At the PET-MAD-S 1.6 (machine-learned potential) level, HfZrTi2N4 (I-4m2) shows a stiffness matrix element C44 of 105.1 GPa, a Poisson's ratio (Hill) of 0.250, a speed of sound (longitudinal, polycrystalline) of 7.225 km s⁻¹, a speed of sound (shear waves, polycrystal) of 4.171 km s⁻¹ and a ΘD (elastic) of 623.4 K.

According to PET-OMAD-S (machine-learned potential), CsKBr2 (P4/mmm) has a polycrystalline shear modulus in the Voigt-Reuss-Hill approximation of 6.31 GPa, a modulus of elasticity (Hill average) of 16.16 GPa, a Γ-point frequency of the computational cell's topmost phonon branch of 101.2 cm^-1, an energy relative to the composition-weighted average of KBr and CsBr in their Fm-3m forms of 30.94 meV atom⁻¹, a Poisson's ratio (Hill) of 0.281 and a speed of sound (longitudinal, polycrystalline) of 2.506 km s⁻¹.

At the DFT (r2SCAN) level, ZrCl2 (Fm-3m) shows a V/N of 21.1 A^3/atom. As measured, ZrCl2 (R3m) has a volume of 21.33 Å³/atom (diffraction).

According to PET-OMat-S (machine-learned potential), W2IrCu (Pmm2) has a V/N of 14.7 A^3/atom.

At the DFT (PBEsol) level, Ta2MoN3 (P-62m) shows a DOS within ~0.2 eV of EF of 0.599 states/eV per atom, a polycrystalline shear modulus in the Voigt-Reuss-Hill approximation of 143.0 GPa, a modulus of elasticity (Hill average) of 375.2 GPa, a stiffness matrix element C11 of 484.0 GPa, a stiffness matrix element C12 of 273.9 GPa and a stiffness matrix element C13 of 210.8 GPa.

At the PET-OMAD-S (machine-learned potential) level, ordered CdTe0.5S0.5 (P-4m2) shows a V/N of 29.2 A^3/atom.

According to DFT (r2SCAN), trigonal Ti2C (R-3m) has a DOS within ~0.2 eV of EF of 0.628 states/eV per atom, an avg. Fermi velocity vF of 3.013 10⁵ m/s, a direction-averaged Drude plasma frequency of 3.762 eV, an unscreened plasma energy in the basal plane of 4.104 eV, a c-axis unscreened plasma energy of 2.964 eV and a ⟨ρλ⟩ (orientational average) of 12.06 10⁻¹⁶ Ω m².

At the HSE06@PBE level, AlN (F-43m) shows a calculated energy band gap of 4.61 eV. Measurements on AlN (F-43m) find a band gap of 5.34 eV (zinc blende, indirect).

According to DFT (r2SCAN), RbO3Cl (R3m) has a V/N of 17.1 A^3/atom. Experiment gives it a volume of 17.51 Å³/atom (diffraction).

At the PET-OMAD-S (machine-learned potential) level, ordered CaSe0.25S0.75 (Pm-3m) shows a polycrystalline shear modulus in the Voigt-Reuss-Hill approximation of 38.53 GPa, a modulus of elasticity (Hill average) of 94.49 GPa, a Γ-point frequency of the computational cell's topmost phonon branch of 234.9 cm^-1, an energy relative to the composition-weighted average of CaS and CaSe in their Fm-3m forms of 11.89 meV atom⁻¹, a Poisson's ratio (Hill) of 0.226 and a speed of sound (longitudinal, polycrystalline) of 6.005 km s⁻¹.

At the DFT (PBEsol) level, Al3PAs2 (P3m1) (-2% biaxial strain parallel to (10-10)) shows a hole effective mass (harmonic mean over directions) of 0.282 m_e, an E(ε) − E(0) of 8.555 meV atom⁻¹ and an average in-plane stress (tensile positive) of -3.120 GPa.

At the PET-OMAD-S (machine-learned potential) level, hexagonal ZnTe (P63mc) (4.5 GPa) shows a stiffness matrix element C44 of 19.27 GPa, a Poisson's ratio (Hill) of 0.350, a speed of sound (longitudinal, polycrystalline) of 4.050 km s⁻¹, a speed of sound (shear waves, polycrystal) of 1.946 km s⁻¹ and a ΘD (elastic) of 220.0 K. Experimentally, ZnTe (F-43m) at ambient pressure has a Poisson's ratio of 0.3 (isotropic average of measured elastic constants) and a longitudinal speed of sound of 3.8 km/s (298 K). Experimentally, ZnTe (cubic, F-43m) at ambient pressure has a Debye temperature of 225 K (single crystal).

At the PBE0 level, zinc-blende AlAs (F-43m) (+4.5% uniaxial strain along [001], other dimensions held) shows a calculated energy band gap of 2.71 eV. In experiments on unstrained AlAs (zincblende, F-43m), the band gap is 2.15 eV (300 K, indirect, excitonic gap, photoluminescence).

At the DFT (PBEsol) level, In2NAs (P-4m2) shows a DOS within ~0.2 eV of EF of 0.152 states/eV per atom, a polycrystalline shear modulus in the Voigt-Reuss-Hill approximation of 26.10 GPa, a modulus of elasticity (Hill average) of 70.87 GPa, a stiffness matrix element C11 of 117.9 GPa, a stiffness matrix element C12 of 63.72 GPa and a stiffness matrix element C13 of 70.14 GPa.

At the DFT (PBEsol) level, ZnSiN2 (P3m1) (-1% biaxial strain parallel to (0001)) shows a CBM effective mass of 0.24 m_e.

At the DFT (PBEsol) level, zinc-blende ZnSe (-1% [001] uniaxial strain) shows a calculated density of 5.363 g/cm^3, an average nearest-neighbor distance ⟨dNN⟩ of 2.439 Å, a d_min(Zn–first shell) of 2.439 Å, a longest Zn–neighbour distance in the first coordination sphere of 2.439 Å and a strain averaged over the two transverse directions of 0.378 %. In the lab, unstrained ZnSe (zincblende, F-43m) shows a density of 5.3 g/cm³ (300 K).